PET-MAD-S 1.6 (machine-learned potential) run on WRuO4 [P-421m] finished: lowest optical phonon frequency at Γ (imaginary shown as negative) = 125.2 cm⁻¹
DFT (PBEsol) run on Li5NCl2 [R-3m], 12 GPa finished: cell volume per atom = 10.9 A^3/atom
PW91 run on FeCuZnAl [P4mm], 8 GPa finished: mean density of states in a window of roughly ±0.2 eV centred on E_F = 0.533 states/eV per atom, ⟨v_F⟩ = 3.578 10⁵ m/s, spin polarization ratio near the Fermi energy = -29.76 %, maximum local spin moment = 1.942 Bohr magnetons
r2SCAN meta-GGA run on ordered Ge0.5Sn2.5N4 [F-43m], ε_[001] = -1.5%, uniaxial finished: crystal density = 7.330 g/cm^3, average distance from each atom to its closest neighbor = 2.048 Å, shortest Ge nearest-neighbour distance = 1.964 Å, maximum first-shell Ge–neighbour separation r_max = 1.964 Å, avg. transverse strain ε_T = 0.480 %
DFT (PBE) run on Pb3Ge2Si [P3m1], at 1 GPa finished: mean density of states in a window of roughly ±0.2 eV centred on E_F = 0.147 states/eV per atom
optB88-vdW run on Ba2TiSnO6 [Amm2], ε_[100] = +1.6%, uniaxial finished: hole conductivity effective mass (directional harmonic mean) = 1.161 m_0, energy relative to the unstrained structure = 2.103 meV atom⁻¹, axial stress under uniaxial loading (tensile positive) = 2.939 GPa
MACE-MPA-0 (machine-learned potential) run on Cs3RbClI3 [R-3m], biaxially strained by +2% in the (10-10) plane, cell otherwise fixed finished: energy relative to the unstrained structure = 2.760 meV atom⁻¹, mean in-plane stress (negative in compression) = 0.452 GPa
r2SCAN meta-GGA run on Cd3Ni3B4O12 [R3] finished: magnetic moment = 0.09 μB per atom
DFT (PBE) run on HgSO4 [F-43m] finished: cell volume per atom = 25.7 A^3/atom; vs experimental value: HgSO4 (Pmn21): volume = 12.59 Å³/atom (diffraction)
r2SCAN meta-GGA run on Hf3ScTi4Si8 [Pm], +0.8% isotropic strain within the (001) plane finished: mean density of states in a window of roughly ±0.4 eV centred on E_F = 0.374 states/eV per atom
r2SCAN meta-GGA run on wurtzite aluminium nitride [P63mc], +1.5% isotropic strain within the (0001) plane finished: cell volume per atom = 10.6 A^3/atom; vs experimental value: unstrained AlN (P63mc): volume = 10.43 Å³/atom (diffraction)
PBE+D3(BJ) run on VSnS4 [P-3m1], ε_[1-100] = -1%, uniaxial finished: cell volume per atom = 19.5 A^3/atom